DFT results

With rVV10, we obtain for CH₇P₇O₄ (space group Pc) (at p = 4.5 GPa) a cell parameter a of 3.638 Å, a cell length b of 8.233 Å, a unit-cell edge length c of 15.46 Å, a crystallographic density Dx of 2.156 g cm⁻³, a ⟨dNN⟩ of 1.496 Å and a d_min(P–first shell) of 1.412 Å.
With DFT-r2SCAN, we obtain for TaCoNi₂ (space group Amm2) (+3% (001) biaxial strain) a cell parameter a of 4.273 Å, a cell length b of 5.341 Å, a unit-cell edge length c of 8.614 Å, a crystallographic density Dx of 12.07 g cm⁻³, a ⟨dNN⟩ of 2.468 Å and a d_min(Ni–first shell) of 2.450 Å.
With HSE06+D3, we obtain for C₃H₉ClSi (space group P2₁/m) (at p = 1.5 GPa) a cell parameter a of 5.967 Å, a cell length b of 7.297 Å, a unit-cell edge length c of 6.297 Å, a crystallographic density Dx of 1.317 g cm⁻³, a ⟨dNN⟩ of 1.215 Å and a d_min(Cl–first shell) of 2.097 Å. Measurements on C3H9ClSi (P21/m) find a = 6.292, b = 7.735, c = 6.745 Å (single crystal, 157 K, single-crystal X-ray diffraction, on the paper's own axes).
Calculations on Ca₂Si₃O₈ (space group C2/m) (+0.5% (001) biaxial strain) with DFT-HSE06 yield a cell parameter a of 11.06 Å, a cell length b of 5.608 Å, a unit-cell edge length c of 4.656 Å, a crystallographic density Dx of 3.576 g cm⁻³, a ⟨dNN⟩ of 1.834 Å and a d_min(Ca–first shell) of 2.251 Å.